DFT results

rVV10 gives In₂Te₅(II) in C2/c, #15 a cell parameter a of 16.76 Å, a b-axis lattice constant of 4.421 Å, a cell parameter along the c axis of 41.30 Å, a ρ_calc of 5.740 g cm⁻³, a ⟨dNN⟩ of 2.873 Å and a ∠(a, c) of the conventional cell of 100.1 degrees. Measurements on it find a = 16.66, b = 4.36, c = 41.34 Å (on the paper's own axes).

r²SCAN predicts that orthorhombic Fe₄Cu₃Pt₂ in Imm2, #44 (lattice parameters set to Fe₄Pd₃Pt₂ values) has a net magnetic moment μ of 1.47 Bohr magnetons per atom.